First-principles data

crystal & space group & case & theory & remark & result & measured \\
\hline
ScHfAl & Cmmm & - & DFT-r2SCAN & - & density ρ 6.86 g/cm³; decomposition energy (negative if stable) 130 meV per atom; crystal binding energy relative to isolated atoms 4.89 eV atom⁻¹; DOS at the Fermi level 0.84 per eV per atom & - \\
CsCdAs & P-6m2 & - & DFT-HSE06 & - & calculated E_g (direct) 0.59 eV & - \\
BaAgP & P6_3/mmc & - & DFT-r2SCAN & - & net magnetization 0.00 Bohr magnetons per atom & - \\
Y7HfW7SiO32 & P1 & - & r²SCAN+U & the magnetic order is undecided & net magnetization 0.15 Bohr magnetons per atom & - \\
Pa3Si & I4/mmm & - & DFT-r2SCAN & - & bulk modulus 115 GPa & - \\
Sc4HfN5 & I4/m & - & DFT-r2SCAN & - & density ρ 6.26 g/cm³; decomposition energy (negative if stable) -1 meV per atom; crystal binding energy relative to isolated atoms 6.84 eV atom⁻¹; DOS at the Fermi level 0.14 per eV per atom & - \\
Sc2Ir3Al9 & C2/c & - & r²SCAN, from the Fermi surface & - & mean plasma frequency 3.32 eV & - \\
K3TlTiO2F4 & I4mm & - & r²SCAN+rVV10 & - & calculated E_g (direct) 2.60 eV & - \\
MgNiTa4O12 & Cmmm & (010) slab & DFT-r2SCAN & - & surface energy per unit area 1.08 J m-2 & - \\
GdZr6MoO16 & C2 & - & DFT-HSE06 & - & calculated band gap E_g 1.89 eV & - \\
Ba4Zn5As4O3 & C222_1 & (170) slab & DFT-r2SCAN & on (170), C next to Ba, H to O & E_FS(CH4 dissociation, adjacent fragments, r²SCAN) -0.02 eV & - \\
Ti3W3Be4Si2 & Amm2 & (304) slab & DFT-r2SCAN & - & surface energy per unit area 3.11 J m-2 & - \\
TiSnO4 & Pmma & - & r²SCAN+U & - & modulus of rigidity 54 GPa; Young's modulus 148 GPa & - \\
ZnCl2 & P21/c & - & derived from HSE06, and from the study of self-trapping (r²SCAN+rVV10, with the carrier's self-interaction removed) & - & calculated band gap minus the self-trapped hole level depth 3.32 eV & - \\
CsAlAs4 & Pnma & - & DFT-HSE06 & - & calculated E_g (direct) 0.82 eV; calculated band gap in the presence of spin-orbit coupling 0.80 eV; density ρ 4.49 g/cm³; decomposition energy (negative if stable) 56 meV per atom & - \\
Ag2AlF5 & Immm & - & r²SCAN+rVV10 & - & net magnetization 0.00 Bohr magnetons per atom & - \\
Co2Ir5Zn & P-6m2 & - & DFT-r2SCAN & - & modulus of rigidity 151 GPa; Young's modulus 386 GPa & - \\
Li2Mg5N4 & I-42m & - & DFT-HSE06 & - & calculated band gap E_g 3.17 eV & - \\
Ba4La2Fe3GaO12F2 & Pmma & - & r²SCAN+U & - & average surface energy of the equilibrium crystal shape 0.60 J m-2; proportion of the equilibrium particle surface occupied by the dominant facet type 58 %; ECS flatness 3.02; elongation of the equilibrium crystal shape 1.02; formation energy of a 5 nm nanoparticle -2.808 eV atom⁻¹ & - \\
CuMgO2 & Cmme & - & r²SCAN+U+rVV10 & - & bulk modulus 170 GPa & - \\
Mn2Co3IrSi2 & Pn-3m & - & DFT-r2SCAN & - & net magnetization 1.25 Bohr magnetons per atom & - \\
VP2O6 & C2/c & - & DFT-r2SCAN & - & enthalpy of formation -2.37 eV atom⁻¹ & - \\
ScAg3Hg2 & P2_1/m & (101) slab & DFT-r2SCAN & - & surface energy per unit area 0.91 J m-2 & - \\
LaNi4Ru & Cmmm & - & DFT-r2SCAN & - & density ρ 8.79 g/cm³; decomposition energy (negative if stable) 52 meV per atom; crystal binding energy relative to isolated atoms 4.96 eV atom⁻¹; DOS at the Fermi level 0.71 per eV per atom & - \\
WMo2GaB3 & Cmcm & neutral vacant Ga site (Va_Ga), gallium-rich environment & DFT-r2SCAN & - & defect formation enthalpy ΔH_f 0.14 eV & - \\
SrNi4B & P6/mmm & (11-22) surface, no spin & DFT-r2SCAN & - & surface energy per unit area 1.53 J m-2 & - \\
pentatitanium trisilicide (Ti5Si3) & P6_3/mcm & - & DFT-r2SCAN & - & bulk modulus 148 GPa & bulk modulus 140 GPa (single crystal, Hill average of elastic constants measured by resonance) \\
RbB4CN3 & C2/c & - & DFT-HSE06 & - & calculated band gap E_g 2.20 eV & - \\
Rh12Pt2As7 & R-3 & (10-11) slab & DFT-r2SCAN & - & surface energy per unit area 1.72 J m-2 & - \\
Cs2Ir5O10 & Amm2 & - & DFT-r2SCAN & - & bulk modulus 55 GPa & - \\
W9TlAs2 & P4/mmm & - & DFT-r2SCAN & - & net magnetization 0.00 Bohr magnetons per atom & - \\
Cu2FeSiS4 & Pmn2_1 & - & DFT-r2SCAN & - & calculated band gap E_g 0.92 eV & - \\